DFT results

| formula | space group | case | method | atomic volume [Å³ per atom] | experimental value |
|---|---|---|---|---|---|
| WC-type niobium mononitride | P-6m2 | - | MACE-MPA-0 (machine-learned potential) | 11 | volume 10.44 Å³/atom (diffraction) |
| CaZn2PSb | Pmmm | - | DFT-PBEsol | 22 | - |
| HfTa2Nb2C5 | R3m | - | SevenNet-0 (machine-learned potential) | 12 | - |
| ordered In0.75Ga0.25 | Cmmm | - | DFT-PBEsol | 23 | - |
| Ta4Co6RhCu | Cm | -1.6% (100) biaxial strain | DFT-PBEsol | 12 | - |
| ordered Sn0.5Ge0.25Si0.25 | P3m1 | - | LAK | 29 | - |
| ScPb2TaO6 | Pmm2 | - | DFT-PBE | 14 | - |
| AgAlSSe | R3m | +3% (0001) biaxial strain | DFT-PBEsol | 24 | - |
| ordered MgSe0.25Te0.75 | P-4m2 | - | MACE-MPA-0 (machine-learned potential) | 32 | - |
| Al3As2Sb | P3m1 | +0.75% uniaxial strain along [1-100] | DFT-PBEsol | 25 | - |
| nitratine (NaNO3) | R-3c | - | DFT-r2SCAN | 12 | volume 12.69 Å³/atom (diffraction) |
| Au7Ag3Sn2Bi3 | P3m1 | at 1.5 GPa | optB88-vdW | 23 | - |